cubic Sr5Mg3Ge4 (P-43m, cubic); r²SCAN; G_Hill 11.87 GPa; isotropic Young's modulus in the Voigt–Reuss–Hill (VRH) scheme 32.00 GPa; maximum phonon frequency at Γ (simulation cell) 210.6 cm⁻¹; formation energy referenced to the Fm-3m phases of Mg2Ge and Sr2Ge 48.56 meV per atom; Poisson's ratio νH in the Hill approximation 0.348; polycrystalline longitudinal sound velocity 3.781 km s⁻¹
tetragonal MgGa2SnN4 (I-42m, tetragonal); PET-OMAD-S+D3(BJ) (machine-learned potential); G_Hill 76.25 GPa; isotropic Young's modulus in the Voigt–Reuss–Hill (VRH) scheme 197.2 GPa; elastic modulus C11 214.1 GPa; elastic modulus C12 128.7 GPa; elastic modulus C13 129.4 GPa; elastic modulus C33 226.4 GPa
Zr4Ga2CN (P-3m1); PET-MAD-S 1.6 (machine-learned potential); G_Hill 95.76 GPa; isotropic Young's modulus in the Voigt–Reuss–Hill (VRH) scheme 230.5 GPa; elastic modulus C11 256.2 GPa; elastic modulus C12 71.08 GPa; elastic modulus C13 67.11 GPa; elastic modulus C33 243.1 GPa
YRhF6 (R-3); r²SCAN; G_Hill 19.78 GPa; isotropic Young's modulus in the Voigt–Reuss–Hill (VRH) scheme 42.99 GPa; elastic modulus C11 35.21 GPa; elastic modulus C12 -7.77 GPa; elastic modulus C13 19.30 GPa
Sn8SSe3Te4 (R-3m); PET-MAD-S 1.6 (machine-learned potential); G_Hill 22.88 GPa; isotropic Young's modulus in the Voigt–Reuss–Hill (VRH) scheme 58.28 GPa; elastic modulus C11 72.84 GPa; elastic modulus C12 24.39 GPa; elastic modulus C13 33.28 GPa; elastic modulus C33 59.02 GPa
Zr2SSe2Te (Pm); HSE06+D3(BJ); G_Hill 29.00 GPa; isotropic Young's modulus in the Voigt–Reuss–Hill (VRH) scheme 69.68 GPa; Poisson's ratio νH in the Hill approximation 0.202
tetragonal Rb2PoI6 (I4/m, tetragonal); SG4; G_Hill 3.50 GPa; isotropic Young's modulus in the Voigt–Reuss–Hill (VRH) scheme 9.22 GPa; elastic modulus C11 15.00 GPa; elastic modulus C12 2.89 GPa; elastic modulus C13 6.25 GPa
monoclinic Sr2LuBiO6 (C2/m, monoclinic); SevenNet-0 (machine-learned potential); G_Hill 57.96 GPa; isotropic Young's modulus in the Voigt–Reuss–Hill (VRH) scheme 149.1 GPa; Poisson's ratio νH in the Hill approximation 0.286; polycrystalline longitudinal sound velocity 5.163 km s⁻¹; polycrystalline transverse sound velocity 2.827 km s⁻¹; Debye temperature ΘD from the average sound velocity 380.5 K
tetragonal ZrCuIn2 (P4/mmm, tetragonal); MACE-MPA-0 (machine-learned potential); G_Hill 52.40 GPa; isotropic Young's modulus in the Voigt–Reuss–Hill (VRH) scheme 132.0 GPa; elastic modulus C11 140.6 GPa; elastic modulus C12 55.34 GPa; elastic modulus C13 70.08 GPa; elastic modulus C33 152.5 GPa
BN (F-43m); GGA-PBEsol; G_Hill 388.5 GPa; isotropic Young's modulus in the Voigt–Reuss–Hill (VRH) scheme 873.3 GPa; elastic modulus C11 792.8 GPa; elastic modulus C12 184.2 GPa; elastic modulus C44 457.4 GPa; Poisson's ratio νH in the Hill approximation 0.124; vs expt.: shear modulus = 410 GPa (zincblende, ceramic, resonance ultrasound spectroscopy with micromechanics correction), Young's modulus = 850 GPa (cubic, polycrystal, bulk, 100 nm indent depth, nanoindentation), C11 = 820 GPa (cubic (c-BN)), C12 = 190 GPa (cubic (c-BN)), C44 = 480 GPa (cubic), Poisson's ratio = 0.12 (single crystal, dense-aggregate value from single-crystal elastic constants)
orthorhombic Pb3CdTe3S (Pmmm, orthorhombic); GGA-PBEsol; G_Hill 24.02 GPa; isotropic Young's modulus in the Voigt–Reuss–Hill (VRH) scheme 61.91 GPa; maximum phonon frequency at Γ (simulation cell) 181.9 cm⁻¹; Poisson's ratio νH in the Hill approximation 0.289; polycrystalline longitudinal sound velocity 3.192 km s⁻¹; polycrystalline transverse sound velocity 1.740 km s⁻¹
orthorhombic TaTiSi2 (Amm2, orthorhombic); PET-MAD-S 1.6 (machine-learned potential); G_Hill 105.6 GPa; isotropic Young's modulus in the Voigt–Reuss–Hill (VRH) scheme 261.9 GPa; Poisson's ratio νH in the Hill approximation 0.240; polycrystalline longitudinal sound velocity 6.215 km s⁻¹; polycrystalline transverse sound velocity 3.634 km s⁻¹; Debye temperature ΘD from the average sound velocity 488.7 K
MoRh3Ga2 (P4/mmm); PET-OMat-S (machine-learned potential); G_Hill 89.81 GPa; isotropic Young's modulus in the Voigt–Reuss–Hill (VRH) scheme 235.0 GPa; elastic modulus C11 350.4 GPa; elastic modulus C12 100.7 GPa; elastic modulus C13 171.2 GPa; elastic modulus C33 256.3 GPa
rhombohedral Y3Sc2Ga2N7 (R-3m, rhombohedral); PET-MAD-S 1.6 (machine-learned potential); G_Hill 81.55 GPa; isotropic Young's modulus in the Voigt–Reuss–Hill (VRH) scheme 212.3 GPa; elastic modulus C11 321.5 GPa; elastic modulus C12 130.0 GPa; elastic modulus C13 86.20 GPa; elastic modulus C33 357.7 GPa
rhombohedral Mg3Ga2O6 (R3m, rhombohedral); GGA-PBEsol; G_Hill 47.40 GPa; isotropic Young's modulus in the Voigt–Reuss–Hill (VRH) scheme 128.7 GPa; elastic modulus C11 220.8 GPa; elastic modulus C12 146.0 GPa; elastic modulus C13 94.67 GPa
cubic Pt7Zn (Fm-3m, cubic); GFN1-xTB (tight binding); G_Hill 16.06 GPa; isotropic Young's modulus in the Voigt–Reuss–Hill (VRH) scheme 46.74 GPa; elastic modulus C11 213.2 GPa; elastic modulus C12 157.3 GPa; elastic modulus C44 10.88 GPa; Poisson's ratio νH in the Hill approximation 0.456